Simulation summary

r²SCAN+rVV10 run on Ruddlesden-Popper strontium orthotitanate (I4/mmm), +4.5% shear strain between [100] and [001] finished: calculated minimum direct band gap = 2.519 eV
r²SCAN0 run on scheelite-type calcium molybdate, +1.5% uniaxial strain along [110] finished: calculated minimum direct band gap = 6.089 eV; vs lab value: unstrained CaMoO4 (I41/a): band gap = 4.76 eV (single crystal, optical absorption edge)
HSE run on In4S4TeSe (Imm2), +4.5% shear strain between [010] and [001] finished: calculated minimum direct band gap = 2.454 eV
PBE0 run on FeB2 (iron diboride) (Pnma) finished: calculated minimum direct band gap = 2.033 eV